Within MACE-MPA-0 (machine-learned potential), CaPd2Ge2 (I4/mmm) is found to have a formation energy of -0.72 eV/atom.
Si5GeN8 (Cc, No. 9) was studied in LAK (remark: doubtful: it includes the strain energy of another functional's geometry), where its formation energy equals -1.10 eV/atom.
W2GeSiO8 (Imm2, No. 44) was studied in revTPSS, where its formation energy equals -1.83 eV/atom.
Within PBE, NbTaO4 (Cmmm, No. 65) is found to have a formation energy of -2.58 eV/atom.
BeCd2S2Se (P3m1, No. 156) was studied in PBE, where its formation energy equals -0.64 eV/atom.
PbGe2C (R3m, No. 160) was studied in r2SCAN (remark: doubtful: it includes the strain energy of another functional's geometry), where its formation energy equals 0.65 eV/atom.
Co3Ni2Si10 (Immm, No. 71) was studied in revPBE (remark: doubtful: it includes the strain energy of another functional's geometry), where its formation energy equals -0.41 eV/atom.
Within r2SCAN, BaSrRu2O6 (Pmma, No. 51) (ordered, space group Pmma, 33% unlike pairs) (remark: doubtful: it includes the strain energy of another functional's geometry) is found to have a formation energy of -2.03 eV/atom.
Nb3AsP2 (Cm, No. 8) (ordered, space group Cm, 42% unlike pairs) was studied in LDA (remark: doubtful: it includes the strain energy of another functional's geometry), where its formation energy equals -0.99 eV/atom.
BaCaZr2O6 (Pm) was studied in LDA, where its formation energy equals -3.63 eV/atom.
Ti2GeO6 (C222) was studied in PBE, where its formation energy equals -2.56 eV/atom.
Within PBEsol, MnZnTe2 (P-4m2, No. 115) (remark: not the ground state; doubtful: it includes the strain energy of another functional's geometry) is found to have a formation energy of -0.11 eV/atom.
Zn4InGaO7 (P63/mmc, No. 194) was studied in r2SCAN (remark: doubtful: it includes the strain energy of another functional's geometry), where its formation energy equals -1.74 eV/atom.
niobium-three-tin (Pm-3m, No. 221) was studied in PET-MAD-S 1.6 (machine-learned potential), where its formation energy equals -0.12 eV/atom. As measured, NbSn0.3333 (alloy, Pm-3n) has a formation enthalpy of -21.59 kJ/mol (298 K, Knudsen effusion mass spectrometry at high temperature).
MgZn3Te4 (Pmm2, No. 25) was studied in MACE-MPA-0 (machine-learned potential), where its formation energy equals -0.59 eV/atom.
Sn2Pb5Si (P3m1) was studied in rSCAN (remark: doubtful: it includes the strain energy of another functional's geometry), where its formation energy equals 0.26 eV/atom.